When Sb4N3F3 (No. 12) is calculated with LDA, the theoretical band gap is 0.0 eV.
When vacancy-ordered double perovskite rubidium hexabromostannate (at the lattice parameters of Rb2SnCl6) is calculated with HSE06@PBE, the theoretical band gap is 1.9 eV.
When TiSiO4 (Cmmm) is calculated with HSE03, the theoretical band gap is 2.3 eV.
We ran HSE06 on MgCdIn4O8 (F-43m) and found that its theoretical band gap is 3.0 eV.
When Zr2Ni8AgGa (R3m) is calculated with TPSS, the theoretical band gap is 0.0 eV.
We ran r2SCANh on Mg3ZnO4 (R-3m) (+1% uniaxial strain along [11-20]) and found that its theoretical band gap is 4.7 eV.
In experiments on unstrained KBe2BO3F2 (R32), the optical gap is 8.43 eV (UV absorption edge). When KBe2BO3F2 (No. 167) (+2.4% strain along [0001], no Poisson relaxation) is calculated with PBEsol, the theoretical band gap is 6.0 eV.
When MgSeO (No. 146) is calculated with PBE+D3(BJ), the theoretical band gap is 1.4 eV.
When Hf2SnO6 (hafnium tin oxide) (No. 139) (under 4 GPa pressure) is calculated with PBE, the theoretical band gap is 1.7 eV.
When ScCu2InO4 (P-3m1) (+1.5% biaxial strain in the (0001) plane) is calculated with r2SCAN, the theoretical band gap is 1.0 eV.
When CaCo2O4 (calcium cobalt oxide) (No. 62) is calculated with HSE03, the theoretical band gap is 3.3 eV.
We ran PBE on GeSi5N8 (Pm) (-2.4% biaxial strain in the (001) plane) and found that its theoretical band gap is 4.1 eV.
We ran r2SCAN+D3(BJ) on Al2Ge4O11 (No. 2) and found that its theoretical band gap is 2.9 eV.
In experiments on RuGe (P213), the band gap is 0.15 eV (B20 cubic, ceramic, electrical resistivity). We ran PBEsol on B20 RuGe (remark: doubtful: the gap is so narrow that the bands may be crossed or inverted) and found that its theoretical band gap is 0.1 eV.
Measurements on unstrained ScPt (CsCl type, Pm-3m) find a band gap of 0 eV (a metal, no gap). We ran r2SCAN on the Sc-Pt compound ScPt (No. 221) (at the lattice parameters of ScRu) and found that its theoretical band gap is 0.0 eV.
We ran HSE06@PBE on Ba3ZrSn2O9 (barium zirconium tin oxide) (No. 65) and found that its theoretical band gap is 3.5 eV.
In experiments on CuSiO3 (dehydrated dioptase, R-3), the band gap is 3.52 eV (powder, 300 K, UV-VIS reflectance). When CuSiO3 (Pmn21) is calculated with r2SCAN+D4, the theoretical band gap is 0.0 eV.
We ran HSEsol on BaSrZrTiO6 (No. 25) (under biaxial strain of +3% in the (001) plane) and found that its theoretical band gap is 3.7 eV.
When InGaAl2O6 (Cm) (+4.5% biaxial strain in the (010) plane, other dimensions held) is calculated with PBE, the theoretical band gap is 2.2 eV.
When lanthanum cuprate (No. 139) (at the lattice parameters of Nd2CuO4) is calculated with PBEsol, the theoretical band gap is 0.0 eV.
When ordered Ge0.5Si0.5O2 (No. 4) is calculated with PBE0, the theoretical band gap is 6.7 eV.
When LaY2ScO6 (P3m1) is calculated with GW (G0W0 from PBEsol), the theoretical band gap is 5.6 eV.
As measured, Ga3AlN4 (alloy, P63mc) has a band gap of 3.95 eV (film, 106 nm, 300 K, spectroscopic ellipsometry). We ran HSE06@PBE on Ga3AlN4 (Pm) (+2% biaxial strain in the (001) plane) and found that its theoretical band gap is 3.4 eV.
We ran PBE on SnAs2S2Te2 (No. 119) and found that its theoretical band gap is 0.0 eV.